Crystal & Symmetry & Case & measured & Functional & Remark & Result \\
\hline
LiAlSnSe$_4$ & I$\bar{4}$ & - & - & HSEsol & - & magnetic moment per atom 0.00 μ_B/atom \\
Mn$_3$FeTe$_6$ & P$\bar{3}$1c & - & - & DFT (r2SCAN) & - & cell volume per atom 26.2 A^3/atom \\
HgMn$_2$UO$_6$ & R3 & - & - & r2SCAN+U+rVV10 & - & largest atomic magnetic moment 4.13 Bohr magnetons; magnetic polarization J 0.00 T; energetic preference for ferromagnetism over the lowest-lying alternative ordering -23 meV per magnetic atom \\
PdAgGa2 & Amm2 & - & - & DFT (r2SCAN) & - & mass density 9.01 g/cm^3; formation energy ΔE$_{cp}$ relative to the most competing phases 35 meV atom⁻¹; cohesive energy E$_c$ 3.47 eV per atom; electronic DOS g(E$_F$) 0.22 per eV per atom \\
HgZnSeI$_2$ & Cm & - & - & DFT (r2SCAN) & - & mass density 5.92 g/cm^3; formation energy ΔE$_{cp}$ relative to the most competing phases 62 meV atom⁻¹; cohesive energy E$_c$ 1.89 eV per atom \\
BaSr5O6 & C2/m & - & - & DFT (r2SCAN) & - & mass density 5.20 g/cm^3; formation energy ΔE$_{cp}$ relative to the most competing phases 16 meV atom⁻¹; cohesive energy E$_c$ 5.26 eV per atom \\
Ru$_3$Pd & R$\bar{3}$m & - & - & DFT (r2SCAN) & - & enthalpy of formation 0.01 eV per atom \\
CsK2As & Fm-3m & - & - & DFT (r2SCAN) & - & cell volume per atom 35.4 A^3/atom \\
Sr2Ti2AsF5 & P21 & - & - & r2SCAN+U & - & cell volume per atom 16.1 A^3/atom \\
Ta$_{24}$Os$_5$Au$_3$ & C222 & (011) surface & - & DFT (r2SCAN) & - & specific surface energy 3.16 J/m² \\
Ti$_2$FeRh$_2$Sn$_2$ & R3m & double counting: fixed, bands: r2scan, kelvin: 600 & - & r2SCAN+DMFT at 600 K with a fixed double counting, paramagnetic & - & band gap of the paramagnetic state from DMFT 0.0 eV; maximum persistent local magnetic moment along one axis in the paramagnetic state (DMFT) 0.17 Bohr magnetons; largest equal-time local moment along one axis in DMFT 1.69 Bohr magnetons \\
FeInHf2O6 & Pca21 & - & - & r2SCAN+U & - & largest atomic magnetic moment 3.28 Bohr magnetons; magnetic polarization J 0.00 T; energetic preference for ferromagnetism over the lowest-lying alternative ordering -72 meV per magnetic atom \\
ZnNi$_3$O$_4$ & R3m & - & - & r2SCAN+U & - & largest atomic magnetic moment 1.66 Bohr magnetons; magnetic polarization J 0.00 T; energetic preference for ferromagnetism over the lowest-lying alternative ordering -63 meV per magnetic atom \\
Hf$_2$Ag$_3$B$_3$ & Cmcm & - & - & DFT (r2SCAN) & - & enthalpy of formation -0.58 eV per atom \\
FeCo$_2$Al$_3$ & P4/mmm & - & - & DFT (r2SCAN) & - & mass density 5.99 g/cm^3; formation energy ΔE$_{cp}$ relative to the most competing phases 12 meV atom⁻¹; cohesive energy E$_c$ 4.58 eV per atom; electronic DOS g(E$_F$) 0.22 per eV per atom \\
C20H2O10N20Se18 & P-1 & - & - & HSE06+D3 & - & calculated direct band gap 1.03 eV; mass density 3.09 g/cm^3; formation energy ΔE$_{cp}$ relative to the most competing phases 506 meV atom⁻¹ \\
MoMn2 & P63/mmc & - & - & DFT (r2SCAN) & - & largest atomic magnetic moment 2.87 Bohr magnetons; magnetic polarization J 0.00 T; magnitude of the spin polarization at the Fermi level 0.00 % \\
CrMn$_2$Pd & Pmma & - & - & DFT (r2SCAN) & - & mass density 7.68 g/cm^3; formation energy ΔE$_{cp}$ relative to the most competing phases 29 meV atom⁻¹; cohesive energy E$_c$ 3.75 eV per atom; electronic DOS g(E$_F$) 0.34 per eV per atom \\
Cu$_2$GeO$_4$ & I4$_1$/a & - & - & HSE06+D3 & - & enthalpy of formation -1.01 eV per atom \\
Co$_4$Ni & R$\bar{3}$m & - & - & DFT (r2SCAN) & - & bulk modulus B$_0$ 223 GPa \\
CsCr$_2$F$_6$ & Imma & - & - & a test of r2SCAN's magnetic order (no splitting calculated) & not an altermagnet & HSE06-calculated average altermagnetic (AM) splitting of opposite-spin bands 0.000 eV \\
gold (Au) & Fm$\bar{3}$m & (211) surface & Au (fcc, Fm-3m): mean surface energy 1.4 J/m² & DFT (r2SCAN) & - & specific surface energy 0.99 J/m² \\
Hf$_2$SnO$_6$ & P2$_1$/c & - & - & r2SCAN+rVV10 & - & enthalpy of formation -3.21 eV per atom \\
Pt$_2$Au$_2$IrO$_5$ & Pmn2$_1$ & - & - & DFT (r2SCAN) & - & enthalpy of formation -0.50 eV per atom \\
La2GeTe4 & Cc & - & - & r2SCAN+rVV10 & - & mass density 6.33 g/cm^3; formation energy ΔE$_{cp}$ relative to the most competing phases 139 meV atom⁻¹; cohesive energy E$_c$ 4.49 eV per atom \\
CaFeIn$_3$O$_4$ & R3m & - & - & DFT (r2SCAN) & - & enthalpy of formation -1.58 eV per atom \\
LiTaIrAl & F-43m & - & - & DFT (r2SCAN) & - & mass density 11.77 g/cm^3; cohesive energy E$_c$ 5.79 eV per atom \\
AgMo(PO$_4$)F$_2$ & P2$_1$2$_1$2$_1$ & - & - & r2SCAN+rVV10 & - & largest atomic magnetic moment 1.06 Bohr magnetons; magnetic polarization J 0.21 T; energetic preference for ferromagnetism over the lowest-lying alternative ordering 5 meV per magnetic atom \\
YFeScCrN$_4$ & P2$_1$/m & - & - & DFT (r2SCAN) & - & enthalpy of formation -1.17 eV per atom \\
MgSi$_5$ & P31m & - & - & DFT (r2SCAN) & - & cell volume per atom 19.9 A^3/atom \\
NaBi & P4/mmm & - & band gap 0 eV (a metal, no gap) & r2SCAN+rVV10 & - & calculated VBM–CBM gap 0.00 eV \\
thorium monocarbide (ThC) & P6$_3$/mmc & - & ThC (Fm-3m): cohesive energy 1435 kJ/mol (heats of formation); ThC (NaCl type, Fm-3m): density 10.67 g/cm³ (x-ray) & DFT (r2SCAN) & - & mass density 10.88 g/cm^3; cohesive energy E$_c$ 7.12 eV per atom; electronic DOS g(E$_F$) 0.475 per eV per atom \\